Calculated properties

We ran PBE on ScRb3Br6 (space group P21/c) and found that its magnetic moment is 0.00 μB/atom.
We ran r²SCAN+U on VBaNaO4 (space group P21/c) and found that its magnetic moment is 0.00 μB/atom.
When Ti5Se4 (space group I4/m) is calculated with PBE, the magnetic moment is 0.00 μB/atom.
We ran r²SCAN+rVV10 on Cu2LaTlO4 (space group P4/mmm) and found that its magnetic moment is 0.00 μB/atom.
We ran r²SCAN+rVV10 on CsF3 (space group R-3m) and found that its magnetic moment is 0.00 μB/atom.
We ran r²SCAN on ordered CoSe0.5S1.5 (space group P21) and found that its magnetic moment is 0.33 μB/atom.
We ran r²SCAN+rVV10 on CdAgTlTe2 (space group I-4m2) and found that its magnetic moment is 0.00 μB/atom.
When Sn3Pt5Mg5Y2 (space group P3m1) is calculated with PBE, the magnetic moment is 0.00 μB/atom.
When Ni7In2Si8O26 (space group P1) is calculated with r²SCAN (remark: the magnetic order is undecided), the magnetic moment is 0.14 μB/atom.
As measured, MnFeAl2 (alloy, Pm-3m) has a saturation moment per atom of 0.4725 μB (5 K, vibrating sample magnetometry). We ran r²SCAN on MnFeAl2 (space group I4/mmm) and found that its magnetic moment is 0.00 μB/atom.
When CuSi2P3 (space group P31) is calculated with r²SCAN, the magnetic moment is 0.00 μB/atom.
We ran r²SCAN on Na4SiO4 (space group C2/c) and found that its magnetic moment is 0.00 μB/atom.
We ran PBE on CsBaAsS4 (space group P21/m) and found that its magnetic moment is 0.00 μB/atom.
When CoMgO2 (space group Fd-3m) is calculated with r²SCAN+U, the magnetic moment is 0.75 μB/atom.
When LiPt2AlO6 (space group C2/m) is calculated with r²SCAN+rVV10, the magnetic moment is 0.00 μB/atom.
We ran r²SCAN on orthorhombic TiNd2O5 (remark: 4f moments left out) and found that its magnetic moment is 0.00 μB/atom.
We ran r²SCAN+U on Mn4SrO8 (space group P-1) and found that its magnetic moment is 1.08 μB/atom.
When AlLiSe2 (space group I-42d) is calculated with r²SCANh, the magnetic moment is 0.00 μB/atom.
We ran r²SCAN on La2BaO4 (space group P21/m) and found that its magnetic moment is 0.00 μB/atom.
When ZnKSeF (space group P4/nmm) is calculated with r²SCAN+rVV10, the magnetic moment is 0.00 μB/atom.
We ran PBE on IrLaGe3 (space group I4mm) and found that its magnetic moment is 0.00 μB/atom.
We ran r²SCAN on InRb2CsF6 (space group C2/c) and found that its magnetic moment is 0.00 μB/atom.
We ran r²SCAN on RbTiTaO5 (space group P21/m) and found that its magnetic moment is 0.00 μB/atom.
We ran r²SCAN on LaMn2Pt3 (space group P6/mmm) and found that its magnetic moment is 1.40 μB/atom.
When CuCeAs2 (space group P4/nmm) is calculated with PBE, the magnetic moment is 0.00 μB/atom.
When Cu2Sb-type Mn2As is calculated with PBE, the magnetic moment is 0.00 μB/atom.
We ran r²SCAN+U on MnCuRbF6 (space group C2/m) and found that its magnetic moment is 0.33 μB/atom.
When LiBa4B3N6 (space group R3m) is calculated with r²SCAN, the magnetic moment is 0.00 μB/atom.
When ZnCuMn (space group I4mm) is calculated with PBE, the magnetic moment is 0.00 μB/atom.
When RbVWBr6 (space group P312) is calculated with r²SCAN+U+rVV10 (remark: the magnetic order is undecided), the magnetic moment is 0.67 μB/atom.
We ran r²SCAN on Rh2SrGe2 (space group P4/nmm) and found that its magnetic moment is 0.00 μB/atom.
When LuSbO4 (space group C2/c) is calculated with r²SCAN, the magnetic moment is 0.00 μB/atom.